Computed values

DFT (r2SCAN) gives Ti2SiGe3 in Cm an atomic volume of 17.7 Å³/atom.
PET-MAD-S 1.6 (machine-learned potential) gives TiTa2W3 in P2/m (-1.2% biaxial strain in the (100) plane) a strain energy of 4.244 meV/atom and an average in-plane stress (tensile positive) of -3.456 GPa.
As measured, NaBr (Fm-3m) has a formation enthalpy of -361 kJ/mol (compiled standard enthalpy). DFT-PBE gives NaCl-type sodium bromide a ΔE_f of -1.73 eV/atom.
DFT-PBE predicts that Y2AsTe2S in P-3m1 has a ΔE_f of -0.93 eV/atom.
DFT-PBE gives LiCaAgAl in F-43m a ΔE_f of -0.17 eV/atom.
PET-OMAD-S (machine-learned potential) predicts that Ti2PdZn in P4/mmm (-3% biaxial strain in the (001) plane) (remark: without LO-TO splitting) has a maximum zone-center phonon frequency (no LO-TO splitting) of 261 cm^-1.
vdW-DF-C09 gives Li2PdI6 in I4/mmm an atomic volume of 33.9 Å³/atom.
DFT-PBEsol predicts that FeCoNi2 in Pmmm (-1% biaxial strain in the (001) plane) has an atomic volume of 10.4 Å³/atom.
DFT-PBEsol gives SiCO4 in P2 (remark: without LO-TO splitting) a maximum zone-center phonon frequency (no LO-TO splitting) of 1255 cm^-1.
DFT (LDA) gives W2MoSi6 in C222 (-2.4% biaxial strain in the (010) plane) an atomic volume of 12.7 Å³/atom.
PET-OMat-S (machine-learned potential) gives Al4SbAs3 in Pmm2 a bulk modulus K of 62 GPa.
DFT (r2SCAN) gives Mg3ZnTe4 in Cmmm (+3% uniaxial strain along [001]) a d_max from Te to its first coordination shell of 3.133 Å and an average transverse strain of -0.559 %.
DFT-PBEsol gives a 2D sheet of MoSSe (+2% uniaxial strain in its plane, at right angles to a shortest lattice vector) (remark: doubtful) an electron affinity of 4.48 eV.
DFT-PBEsol gives lithium aluminum disulfide (LiAlS2) in P3m1 a min. optical phonon freq. at Γ (imag. as negative) of 78.80 cm^-1.
DFT-PBE gives L21 MnRu2Si (+1.5% biaxial strain in the (001) plane) a total magnetic moment per atom of 0.75 μ_B/atom.
In experiments on MgO (Fm-3m), the Poisson's ratio is 0.18 (cubic), the longitudinal speed of sound is 9.661 km/s (periclase, polycrystal, 298 K, ultrasonic interferometry), the transverse speed of sound is 6.01 km/s (periclase, 298 K, isotropic average from elastic moduli) and the Debye temperature is 950 K (cubic, single crystal). DFT (r2SCAN) predicts that magnesium oxide (MgO) in Fm-3m has a polycrystalline Poisson's ratio ν (Hill average) of 0.182, a polycrystalline longitudinal sound velocity of 9.901 km/s, a polycrystalline transverse sound velocity of 6.173 km/s and an elastic Debye temperature θ_D of 965.4 K.
EAM (force field) gives MoCu in R-3m a G_VRH of 24.52 GPa, a VRH-averaged elastic modulus E of 68.12 GPa, an elastic stiffness coefficient c11 of 164.0 GPa, an elastic stiffness coefficient c12 of 89.03 GPa, an elastic stiffness coefficient c13 of 62.25 GPa and an elastic stiffness coefficient c33 of 165.3 GPa.
DFT (r2SCAN) predicts that gallium-II in I-43d (+0.8% uniaxial strain along [111]) has a mean density of states in a window of roughly ±0.2 eV centred on E_F of 0.375 states/eV per atom, a strain energy of -0.192 meV/atom and a uniaxial stress (tension positive) of 0.317 GPa.
DFT-PBEsol gives Zn3SSe2 in I-4m2 a volumetric mass density of 5.016 g/cm3, an avg. NN distance r_NN of 2.387 Å, a unit cell dimension a of 3.923 Å, a lattice parameter c of 16.61 Å and an avg. NN distance at the Zn site (4 neighbors) of 2.402 Å.
DFT-PBEsol predicts that delta-WN in P-6m2 (at 8 GPa) has a min. optical phonon freq. at Γ (imag. as negative) of 490.7 cm^-1.
MACE-MPA-0 (machine-learned potential) predicts that VMoN2 in R-3m (remark: without LO-TO splitting) has a maximum zone-center phonon frequency (no LO-TO splitting) of 460 cm^-1.
DFT (r2SCAN) gives Zn4S3Se in Pm (+1.5% uniaxial strain along [001]) a calculated minimum vertical band gap of 2.326 eV.
HSE06@PBE predicts that sodium stannite (Na2SnO2) in P212121 has a calculated minimum vertical band gap of 3.258 eV.
PBE0@PBE gives AlIn3O6 in Cm a calculated bandgap energy of 3.33 eV.